DFT results

We ran DFT-PBEsol on Cr2O3 (R-3c) and found that its incompressibility is 221 GPa. When Cr2O3 (R-3c) is measured, the bulk modulus is 238 GPa (eskolaite, isothermal).
We ran RPBE on GaAs and found that its ν$_{TO}$(Γ) is 244 1/cm. As measured, it has a zone-centre TO phonon of 273 cm⁻¹ (zinc blende, infrared lattice spectra).
We ran DFT-PBEsol on geikielite (MgTiO$_{3}$) and found that its cell volume per atom is 10 Å³/atom. In the lab, MgTiO3 (R-3) shows a volume of 10.26 Å³/atom (diffraction).
We ran vdW-DF-cx on Heusler Ni$_{2}$VGa and found that its E$_{f}$ is -0.3 eV per atom.
When CaO is calculated with DFT-r2SCAN, the E$_{f}$ is -3.2 eV per atom. When it is measured, the formation enthalpy is -635.1 kJ/mol (cubic, 298 K).
We ran AM05 on alpha-ThSi2-type LaSi2 (I41/amd) and found that its E$_{f}$ is -0.7 eV per atom. Experiment gives it a formation enthalpy of -44.4 kcal/mol (298 K).
We ran r2SCAN+rVV10 on perovskite KMgF3 (Pm-3m) and found that its lattice parameter a is 3.962 angstrom. When it is measured, a = 3.978 Å.
When NaSb (#14) is calculated with BEEF-vdW, the lattice parameter a is 6.871 angstrom, the b is 6.408 angstrom, the c is 12.633 angstrom and the β is 117.22 deg. As measured, it has a = 6.8, b = 6.34, c = 12.48 Å (experimental cell quoted from Crystal Structures 1, on the paper's own axes).
We ran DFT-r2SCAN on AuCu3-type TmPt$_{3}$ and found that its cell volume per atom is 17 Å³/atom. Measurements on TmPt3 (Pm-3m) find a volume of 16.48 Å³/atom (diffraction).
We ran r2SCAN+D4 on Tl$_{2}$Te$_{3}$ (#9) and found that its lattice parameter a is 12.134 angstrom, its b is 6.793 angstrom, its c is 10.377 angstrom and its β is 122.25 deg.
When spinel Co$_{3}$O$_{4}$ is calculated with HSEsol, the spin magnetic moment μ$_{S}$ on the cobalt atom is 2.44 μB. When it is measured, the ordered moment is 3.02 μB (normal spinel, for Co).
When BaMnO$_{3}$ (#186) is calculated with DFT-PBE, the spin magnetic moment μ$_{S}$ on the manganese atom is 2.20 μB. When BaMnO3 (hexagonal, P63/mmc) is measured, the ordered moment is 3 μB (for Mn, 1.8 K).
We ran DFT-r2SCAN on InCl$_{3}$ (#12) and found that its cell volume per atom is 28 Å³/atom.
When LuFe$_{2}$O$_{4}$ (#166) is calculated with HSE06+D3 (remark: D3 may have made this false), the cell volume per atom is 12 Å³/atom. As measured, it has a volume of 12.34 Å³/atom (diffraction).
When BaZnF$_{4}$ (#36) is calculated with r2SCAN+rVV10, the isotropic shear modulus is 28.7 GPa, the Young's modulus (isotropic average) is 74.6 GPa, the Poisson coefficient ν in the isotropic approximation is 0.302, the single-crystal elastic constant C11 is 145 GPa, the single-crystal elastic constant C12 is 44.3 GPa and the single-crystal elastic constant C13 is 68.1 GPa.
We ran RPA on rocksalt HfC (geometry: r2SCAN) and found that its cohesive energy E$_{coh}$ is 7.77 eV per atom. As measured, HfC (Fm-3m) has a cohesive energy of 8.505 eV per atom (NaCl type).
When CdCl2-type CoCl$_{2}$ is calculated with BLYP (remark: it relaxed far from the starting structure), the E$_{f}$ is -0.7 eV per atom. When it is measured, the formation enthalpy is -325.5 kJ/mol (hexagonal, 298 K).
We ran DFT-HSE06 on Fe$_{2}$MnGa (#225) (remark: in its own antiferromagnetic order) and found that its magnetization M is 0.0 Bohr magnetons per atom.
When chalcopyrite MnGeAs$_{2}$ is calculated with RPBE, the theoretical direct band gap is 0.84 eV.
When LaVI$_{5}$O$_{16}$ (#14) is calculated with r2SCAN0, the E$_{f}$ is -1.0 eV per atom.
When skutterudite CeRu4P12 is calculated with HSE06+D3, the theoretical energy band gap is 0.4 eV. In the lab, it shows a band gap of 0.08 eV (filled skutterudite, NMR).
When α-ZnMoO$_{4}$ is calculated with revPBE+D3 (remark: D3 may have made this false), the E$_{f}$ is -1.7 eV per atom. Experiment gives ZnMoO4 (P-1) a formation enthalpy of -1139.7 kJ/mol.
When ZnO is calculated with DFT-r2SCAN, the ε(0) is 9. In experiments on ZnO (P63mc), the static permittivity is 8.5 (wurtzite, averaged).
When Bi$_{2}$I$_{4}$O$_{13}$ (#19) is calculated with DFT-HSE06, the theoretical energy band gap is 4.6 eV.
When lakargiite (CaZrO$_{3}$) is calculated with optB88-vdW, the E$_{f}$ is -3.6 eV per atom. When it is measured, the formation enthalpy is -1767 kJ/mol (298 K, Kubaschewski's thermochemical tables).
We ran r2SCANh on Cs$_{2}$AgBiCl$_{6}$ double perovskite (#225) and found that its incompressibility is 28 GPa.
We ran vdW-DF-cx on CsOs$_{2}$O$_{6}$ (#227) and found that its E$_{f}$ is -1.3 eV per atom.
We ran HSEsol on oldhamite (CaS) and found that its cell volume per atom is 22 Å³/atom. In experiments on it, the volume is 23.03 Å³/atom (diffraction).
When antigorite m = 17 (Mg$_{48}$Si$_{34}$O$_{85}$(OH)$_{62}$) is calculated with HSE06+D3, Reuss's bound, as under hydrostatic pressure, the incompressibility is 67 GPa.
When Rb$_{3}$Nb$_{2}$AsSe$_{11}$ (#9) is calculated with PBE0, the theoretical energy band gap is 2.7 eV.
We ran r2SCANh on mullite-type BiMn$_{2}$O$_{5}$ and found that its single-crystal elastic constant C33 is 298 GPa, its single-crystal elastic constant C44 is 84.8 GPa and its single-crystal elastic constant C66 is 73.3 GPa.
We ran SCAN on CuAlTe$_{2}$ (#122) and found that its theoretical direct band gap is 1.49 eV. Measurements on it find a band gap of 2.06 eV.